DFT results

DFT-HSE06 gives a (001) film of Sc2InN3 (about 10 Å thick ({110} on the underlying cubic axes), with Y for the outermost Sc) an ionization potential of 3.26 eV.
PET-OMAD-S (machine-learned potential) predicts that Cd2ZnSSe2(010) in Cm (film thickness 6.3 Å) has a γ_surf of 0.40 J m⁻².
PET-MAD-S 1.6 (machine-learned potential) gives the (11-20) surface plane of MgGeN2 (magnesium germanium nitride) in P3m1 (film thickness 8.0 Å) a γ_surf of 1.30 J m⁻².
MACE-MPA-0 (machine-learned potential) gives C(N) (site 4 of 4) in Hf3Zr3N4O6 in Cm (1/8 substitution) a substitution energy of 3.34 eV.
BLYP predicts that KCoO2 in Cmme has a largest local spin magnetic moment μ_spin of 2.512 Bohr magnetons.
DFT-PBEsol predicts that the (100) surface plane of RuSe2 (ruthenium diselenide) in Pnnm (film thickness 12.3 Å) has an E_vac − E_F of 4.80 eV.
WC gives a (100) film of In2AlN3 (about 10 Å thick (on the ordered crystal's own axes), with Sb for the outermost In) a theoretical band gap of 1.92 eV.
DFT (LDA) gives ε-dititanium nitride(001) in P42/mnm (film thickness 4.5 Å) a γ_surf of 3.16 J m⁻².
r2SCAN+rVV10 gives GeIn2Te4 in R3m a length of lattice vector a of 4.207 angstrom and a cell parameter along the c axis of 40.98 angstrom.
DFT-r2SCAN predicts that AlSb (aluminum antimonide) in Cmcm (remark: doubtful: it relaxed to a cell whose proportions differ from the given one's by over 8%) has a cell volume per atom of 25.0 Å³ per atom. In experiments on AlSb (F-43m), the volume is 28.86 Å³/atom (diffraction).
DFT-PBEsol predicts that LiAg2Cd in P4/mmm has a density of states within about 0.2 eV of the Fermi energy of 0.305 states/eV per atom and a mean Fermi velocity ⟨v_F⟩ of 10.30 10⁵ m/s.
PET-MAD-S 1.6+D3(BJ) (machine-learned potential) predicts that a sheet of rhombohedral tungsten disulfide (thickness 1 layer) has a cleavage energy E_cl of 0.50 J m⁻².
HSEsol predicts that Al3NPAs(11-20) in P3m1 (film thickness 7.3 Å) has a theoretical minimum direct band gap of 2.052 eV.
DFT-r2SCAN predicts that RuNiGeSi(100) in P21 (film thickness 14.0 Å) has an E_vac − E_F of 4.32 eV.
DFT-PBEsol gives Ga2AlP2As in P3m1 a lowest ω_opt(Γ) (< 0 if imaginary) of 66.50 cm⁻¹ and an orientationally averaged electronic relative permittivity ε_r,∞ of 10.48.
DFT-PBEsol gives V(Sn)^{×} in ScLiSn in F-43m (simulation box of 24 atoms) a density of states within about 0.4 eV of the Fermi energy of 0.411 states/eV per atom.
DFT-PBE gives the (001) surface plane of Ti (titanium) in Fm-3m (film thickness 12.3 Å) an E_vac − E_F of 4.03 eV. Measurements on Ti (P63/mmc) find a work function of 4.33 eV (clean surface in vacuum).
PBE+D3(BJ) gives ordered HfSe1.5Te0.5 in Cm a length of lattice vector a of 14.11 angstrom, a b of 3.751 angstrom, a cell parameter along the c axis of 6.508 angstrom, a D_calc of 7.834 g/cm3, a nearest-neighbor distance averaged over all atoms of 2.698 angstrom and a β angle of the conventional unit cell of 117.4 degrees.
DFT (LDA) predicts that TiReFeCo(110) in P4mm (film thickness 4.2 Å) (remark: doubtful) has a total magnetic moment per atom of 0.59 μ_B/atom.
DFT-PBE gives the (001) surface of NiCu4 in C2/m (5.4 Å film) a density of states within about 0.2 eV of the Fermi energy of 0.540 states/eV per atom.
DFT-r2SCAN predicts that the (100) surface plane of ScTaO4 (scandium tantalate) in I-4m2 (film thickness 5.9 Å) has a conduction band minimum below the vacuum level of 3.89 eV.
MACE-MPA-0 (machine-learned potential) predicts that CdZnSeTe in P3m1 has a cell volume per atom of 29.9 Å³ per atom.
PET-OMat-S (machine-learned potential) predicts that As(Te) in ordered CdSe0.5Te0.5 in P3m1 (1/9 substitution) has a substitution energy of 1.11 eV.
DFT-PBE gives VNbC2 in R-3m a density of states within about 0.2 eV of the Fermi energy of 0.450 states/eV per atom and a mean Fermi velocity ⟨v_F⟩ of 4.683 10⁵ m/s.
PET-MAD-S 1.6 (machine-learned potential) predicts that Cu3InGa2S3Se3 in P31m has a cell volume per atom of 21.3 Å³ per atom.
DFT-PBEsol gives Zr4Ti2NbMoSi8 in Cm a density of states within about 0.4 eV of the Fermi energy of 0.488 states/eV per atom.
LDA+U predicts that O substituting for F (next to 2 Co and 1 Mn) in MnCoF4 in Cmm2 (1 in 16) has a net spin magnetisation per cell of 1 Bohr magnetons and a largest local spin magnetic moment μ_spin of 4.638 Bohr magnetons.
PET-MAD-S 1.6+D3(BJ) (machine-learned potential) gives InAlGa4As6 in P3m1 a Hill-averaged shear modulus G_H of 37.03 GPa, a modulus of elasticity (Hill average) of 93.40 GPa, a single-crystal elastic constant C11 of 118.4 GPa, a single-crystal elastic constant C12 of 44.17 GPa, a single-crystal elastic constant C13 of 29.52 GPa and a single-crystal elastic constant C33 of 143.5 GPa.
DFT-PBE predicts that WRe2O9 in P4/mmm has a density of states within about 0.4 eV of the Fermi energy of 0.157 states/eV per atom.
rSCAN gives the (110) surface of GaAlN2 in P4/mmm (10.4 Å film) a conduction band minimum below the vacuum level of 3.33 eV.
MACE-MPA-0 (machine-learned potential) predicts that O(i)^{×} in wurtzite copper hydride (48-atom host supercell, Cu-rich regime) has an E_form of -0.56 eV.
DFT-PBEsol predicts that PtNiAl2 in Pmn21 has a formation enthalpy of -0.77 eV/atom.